{"formula": "hafnium(IV) chloride", "sg": "No. 13", "xc": "r2SCAN+D3(BJ)", "remark": "doubtful", "mean nearest-neighbour distance [angstrom]": 2.368}
{"formula": "MoSeTe", "case": "two-dimensional structure, bilayer, one layer rotated by 180°, Te directly above Se", "xc": "DFT-r2SCAN", "remark": "doubtful", "conduction band minimum below the vacuum level [eV]": 5.02}
{"formula": "Sc₂In", "sg": "No. 194", "xc": "LAK", "remark": "doubtful: it includes the strain energy of another functional's geometry", "ΔEf [eV/atom]": -0.41}
{"formula": "LaYGe₄", "sg": "No. 191", "case": "superlattice with 1/1 periodicity", "xc": "DFT-PBE", "N(E) within ~0.4 eV of EF [states/eV per atom]": 0.502}
{"formula": "Hf2SnSiO8", "sg": "I-4m2", "xc": "MACE-MPA-0 (machine-learned potential)", "ΔEf [eV/atom]": -2.91}
{"formula": "MnNF", "sg": "No. 65", "xc": "DFT-PBEsol", "magnetic moment [Bohr magnetons per atom]": 0.98}
{"formula": "CsKNa₂Au₄", "sg": "No. 47", "case": "superlattice with 3/3 periodicity", "xc": "DFT-PBE", "N(E) within ~0.4 eV of EF [states/eV per atom]": 0.140}
{"formula": "WSeTe", "case": "sheet, two layers, parallel, Te over Se", "xc": "HSE06@PBE", "remark": "doubtful", "ionization potential [eV]": 5.44}
{"formula": "double perovskite Ba2MnWO6", "sg": "Fm-3m", "xc": "HSEsol", "highest spin moment of any atom [μ_B]": 4.529, "experiment": "ordered moment 4.5 μB (for Mn, give or take 0.1, at 2 K, by neutron diffraction, on a powder)"}
{"formula": "Sb₂Se₂Te", "case": "two-dimensional structure, bilayer, 0° twist, Se atop Se", "xc": "PBE+D3(BJ)", "remark": "doubtful", "ionization potential [eV]": 4.55}
{"formula": "moly disulfide", "case": "two-dimensional structure, bilayer, parallel stacking, S above a hollow site", "xc": "rev-vdW-DF2", "remark": "doubtful", "conduction band minimum below the vacuum level [eV]": 4.38}
{"formula": "CoNiPd", "sg": "P3m1", "xc": "PET-OMat-S (machine-learned potential)", "bulk modulus [GPa]": 182}
{"formula": "PtNiSe₂", "case": "two-dimensional structure, double layer, interlayer rotation 180°, Se–Se eclipsed across the interface", "xc": "rSCAN", "calculated Eg [eV]": 0.00}
{"formula": "In₂AlGaN₄", "sg": "No. 6", "case": "superlattice with 2/2 periodicity", "xc": "DFT-PBEsol", "Ga–neighbour distance averaged over the 4 closest atoms [angstrom]": 1.955, "Al–neighbour distance averaged over the 4 closest atoms [angstrom]": 1.917}
{"formula": "Zn₂PBr", "sg": "No. 156", "xc": "PET-OMat-S+D3(BJ) (machine-learned potential)", "average volume per atom [Å³/atom]": 23.4}
{"formula": "InGaP₂", "sg": "No. 29", "case": "superlattice with 2/2 periodicity", "xc": "DFT-PBEsol", "hole conductivity effective mass (directional harmonic mean) [m₀]": 0.164}